Task: estimate the DFT (LDA) result for NiCu in Pm-3m.
Answer: magnetic moment per atom 0.04 μ_B/atom

Q: What does WC give for BaSrFe2N6 in Fm-3m, No. 225?
A: The magnetic moment per atom is 0.64 μ_B/atom.

Task: estimate the DFT-HSE06 result for W3Co in Pm-3n, No. 223.
Answer: magnetic moment per atom 0.67 μ_B/atom

Q: What does DFT (LDA) give for CrPb2 in I4/mmm (remark: not the ground state)?
A: The magnetic moment per atom is 1.22 μ_B/atom.

Task: estimate the DFT-PBEsol result for Eu2PdCuP2 in P-6m2, No. 187 (on the lattice of Ca2PdCuP2).
Answer: magnetic moment per atom 2.25 μ_B/atom

Task: estimate the HISS result for MnCo2Ge in Fm-3m, No. 225 (at 7.5 GPa) (remark: doubtful: the run may have ended in a false, metastable or unconverged electronic or spin state).
Answer: magnetic moment per atom 1.45 μ_B/atom
In the lab, MnCo2Ge (Fm-3m) at ambient pressure shows a saturation moment per atom of 1.278 μB (saturation magnetisation).

Task: estimate the PBEsol+U result for ZnCuP2O7 in P1, No. 1.
Answer: magnetic moment per atom 0.09 μ_B/atom

Q: What does DFT (LDA) give for Co2AgGa2 in P-3m1, No. 164?
A: The magnetic moment per atom is 0.00 μ_B/atom.

Q: What does DFT-r2SCAN give for Ti2PdAu in Fm-3m, No. 225 (on the lattice of Sc2PdAu)?
A: The magnetic moment per atom is 0.70 μ_B/atom.

Q: What does OFR2 give for D019 MoCo3?
A: The magnetic moment per atom is 0.28 μ_B/atom.

Q: What does HSEsol give for Cu2MoBr6 in R-3, No. 148 (+2.4% biaxial strain in the (0001) plane, other dimensions held)?
A: The magnetic moment per atom is 0.22 μ_B/atom.

Q: What does DFT-HSE06 give for KGdTe2 in R-3m, No. 166 (+1.6% uniaxial strain along [0001], other dimensions held)?
A: The magnetic moment per atom is 1.75 μ_B/atom.

Task: estimate the PBEsol+SOC result for Ca2ZnNiRu in Cm, No. 8.
Answer: magnetic moment per atom 0.13 μ_B/atom

Task: estimate the DFT-PBEsol result for CrFe4Co in F-43m, No. 216 (on the lattice of CrFe4Pd) (remark: doubtful).
Answer: magnetic moment per atom 1.06 μ_B/atom

Q: What does DFT (LDA) give for MnTe2 in P63/mmc (remark: not the ground state)?
A: The magnetic moment per atom is 0.97 μ_B/atom.

Q: What does DFT-PBEsol give for CaZrCo2 in P4/mmm, No. 123?
A: The magnetic moment per atom is 0.09 μ_B/atom.